With DFT-PBEsol, we obtain for a neutral Sn antisite on the Ge site (next to 3 Ge and 1 Sn) in ordered Sn$_{0.25}$Ge$_{0.75}$ [No. 160] (28-atom cell, Sn-rich) a ΔE$_{f}$ of 0.00 eV.

Calculations on the (010) surface of NiAgAl2 [C2/m] (5.7 Å film) with DFT-PBE yield a WF of 4.23 eV.

Calculations on a substitutional Cu impurity at the Mg site in CsCl-type MgSc (1 in 16) with DFT-r2SCAN yield a lattice parameter a of 3.575 Å, a doped-site bond distance d$_{avg}$, averaged over the 8 nearest neighbours of 2.927 Å and a relative change in volume per atom of -1.945 %.

With DFT-PBE, we obtain for alpha-quartz silica(0001) surface [No. 152] (7.3 Å film) an E$_{vac}$ − E$_{VBM}$ of 8.49 eV. When SiO2 (amorphous) is measured, the ionisation energy is 9.4 eV.

Calculations on a neutral Hf-on-Si antisite (site 1 of 2) in HfSi3O8 [C2/m] (24-atom cell) with DFT-PBEsol yield a mean outward relaxation of the nearest neighbours around the defect of 0.172 Å and a largest displacement of a host atom of 0.431 Å.

Calculations on ordered Sc$_{0.75}$In$_{0.25}$N(100) surface [No. 139] (11.3 Å film) with DFT-r2SCAN yield a conduction band minimum below the vacuum level of 2.50 eV.

With DFT-r2SCAN, we obtain for LiSbSe2 [Cm] (remark: doubtful: it includes the strain energy of another functional's geometry) a formation energy from the elements of -0.71 eV atom⁻¹.

Calculations on a sheet of CdCl2 [R-3m] (2 layers) with HSE06@PBE yield a theoretical min. direct gap of 5.027 eV. When bulk CdCl2 (R-3m) is measured, the band gap is 6.4 eV (single crystal, near-normal-incidence reflectance).

With DFT-PBEsol, we obtain for vacancy-ordered double perovskite cesium hexabromoplatinate(110) surface (15.0 Å film) an E$_{surf}$ of 0.11 J/m^2.

Calculations on a neutral Pt antisite on the Ge site in ordered Pt$_{2}$Ge$_{0.5}$Si$_{0.5}$ [No. 12] (24-atom cell, from the pure elements) with DFT-PBE yield a ΔE$_{f}$ of 2.35 eV.

Calculations on LaRh$_{2}$B$_{2}$C(100) surface [No. 139] (3.9 Å film) with DFT-PBEsol yield an average nearest-neighbor distance of 1.855 Å, a film thickness (nucleus to nucleus) of 1.853 Å and a minimum atomic pair distance r$_{min}$ of 1.475 Å.

With DFT-PBE, we obtain for the (010) surface of IrPt [Pmmn] (11.6 Å film) a DOS near E$_{F}$ (about ±0.2 eV) of 1.429 states/eV per atom.